Crystal & Space group & Case & Theory & Volume [Å³/atom] & lab value \\
\hline
Tl2Zr4Te5 & P3m1 & spin-unpolarized & r2SCAN+rVV10 & 26.5 & - \\
Cd2PCl & I-42d & - & HSE06+D3 & 26.9 & - \\
BaYGaTaN3 & P2_1/m & - & DFT-r2SCAN & 17.7 & - \\
YNb4S8 & P63/mmc & - & DFT-r2SCAN & 20.7 & - \\
Ba3Th3Ni2Zn4Si6 & C2/m & - & DFT-r2SCAN & 23.2 & - \\
orthorhombic Ba2SiO4 & Pnma & - & DFT-HSE06 & 16.0 & volume 15.84 Å³/atom (diffraction) \\
V4C3N & Pm-3m & - & DFT-r2SCAN & 8.9 & - \\
Rh2Pd2Be3 & I4mm & - & DFT (LDA) & 10.9 & - \\
NdSm2Ta3O12 & P2_1/c & - & DFT-r2SCAN & 13.0 & - \\
Pt2GaGe & P2_1/c & - & DFT-r2SCAN & 16.1 & - \\
KIn3C2 & Pmmm & - & DFT-r2SCAN & 23.0 & - \\
Mg23RuMo8O48 & P1 & - & DFT-HSE06 & 10.4 & - \\
Os3Zn2B2 & P6_3/mmc & - & DFT-r2SCAN & 12.0 & - \\
GaMo3Te3 & P6_3/m & - & r2SCAN+rVV10 & 24.1 & - \\
EuGa14SiAs16 & I-42m & - & DFT-r2SCAN & 23.6 & - \\
Cs3Sc6O4N4 & P2_1/m & - & r2SCAN+rVV10 & 25.3 & - \\